formula  symmetry  system  observed  functional  remark  result
B20 CoSi  P213  +1% biaxial strain in the (111) plane  -  PBE  -  wavenumber of the lowest-lying optical phonon at the Brillouin zone centre (negative if imaginary) 179.7 1/cm
BaSrRu2O6  Fm-3m  -  -  rSCAN  -  net magnetization 0.41 μ_B/atom
RuIn3  P42/mnm  +3% uniaxial strain along [001]  -  r2SCAN  -  V/N 22.9 Å³/atom
ordered Si0.25Ge0.75  P3m1  -  -  PBEsol+SOC  doubtful: it includes the strain energy of another functional's geometry  formation enthalpy 0.02 eV per atom
Ag2CuTi  P4/mmm  at p = 16 GPa  -  r2SCAN  -  net magnetization 0.53 μ_B/atom
SrTiO3  P4mm  -  SrTiO3 (Pm-3m): band gap 3.2 eV (298 K)  PBEsol  -  calculated VBM–CBM gap 1.87 eV
ordered NbMoS0.5Se3.5  P3m1  (0001) biaxial strain, ε = +1%  -  PBE+D3(BJ)  -  V/N 20.4 Å³/atom
Zr2Nb3C2N3  I4mm  (100) biaxial strain, ε = -1.5%  -  PBE  -  V/N 11.4 Å³/atom
Ta2Mo  P-3m1  with the lattice vectors of W2Mo  -  PBEsol  -  DOS near E_F (about ±0.2 eV) 0.847 states/eV per atom; mean Fermi velocity ⟨v_F⟩ 4.915 10⁵ m/s
InNbO4  Cmmm  on the lattice of BiNbO4  -  PBE  -  conduction-band effective mass 0.43 m0
tetragonal calcium titanate  -  (001) biaxial strain, ε = +2.4%  unstrained CaTiO3 (I4/mcm): volume 11.76 Å³/atom (298 K, diffraction)  SevenNet-l3i5 (machine-learned potential)  -  V/N 11.9 Å³/atom
ordered Hf0.5Zr0.5  Cmmm  at p = 3 GPa  -  PBE  -  length of lattice vector a 3.174 angstrom; cell parameter along the b axis 5.253 angstrom; lattice parameter c 5.267 angstrom; crystallographic density D_x 10.20 g/cm^3; mean nearest-neighbour distance 3.069 angstrom; minimum distance from Hf to its nearest neighbors 3.069 angstrom
Sc2GaAlO6  P-6m2  -2.25% uniaxial strain along [1-100]  -  r2SCAN  -  mean ε_trans 0.749 %
Ta3AlC2  P63/mmc  +2.4% biaxial strain in the (0001) plane  -  PBEsol  -  calculated VBM–CBM gap 0.00 eV
silver gallium telluride (AgGaTe2)  I-42d  -  longitudinal speed of sound 2.99 km/s, Debye temperature 212 K (chalcopyrite)  r2SCAN  -  c33 58.70 GPa; c44 24.21 GPa; Poisson's ratio from the Hill-averaged bulk and shear moduli 0.329; polycrystalline longitudinal elastic wave velocity v_l 3.460 km s⁻¹; transverse acoustic velocity v_T in polycrystalline form 1.747 km s⁻¹; Debye temperature from elastic constants 186.2 K
MgCd2Zn3O6  C222  (010) biaxial strain, ε = -1%  -  PBE  -  conduction-band effective mass 0.12 m0
double perovskite cesium silver indium bromide  -  -  optical gap 2.36 eV (powder, diffuse reflectance)  HSE06  -  calculated VBM–CBM gap 1.36 eV
ordered Cd0.5Zn0.5WO4  P2  +2.4% [100] uniaxial strain  -  PBE0@PBE  -  calculated VBM–CBM gap 5.44 eV
CoNiC2  P4/mmm  -  -  MACE-MPA-0 (machine-learned potential)  -  formation enthalpy 1.28 eV per atom
platinum dioxide (PtO2)  -  free-standing 2D crystal  -  r2SCAN+rVV10  -  CBM depth below vacuum 5.31 eV
SnZn2PAs  P4mm  -  -  PBE  -  V/N 23.1 Å³/atom
Ag  C2/m  -1.2% biaxial strain in the (001) plane  unstrained Ag (Fm-3m): volume 16.87 Å³/atom (diffraction)  EAM (force field)  doubtful  V/N 17.0 Å³/atom
ordered Ge0.5Si2.5N4  Pm  (001) biaxial strain, ε_∥ = +2%, ε_⊥ = 0  -  HSE06@PBE  -  calculated VBM–CBM gap 5.22 eV
YPt3B  Pm-3m  with the lattice vectors of YRh3B  -  r2SCAN  -  mean nearest-neighbour distance 2.262 angstrom; average distance from the Pt site to its 2 nearest neighbors 2.089 angstrom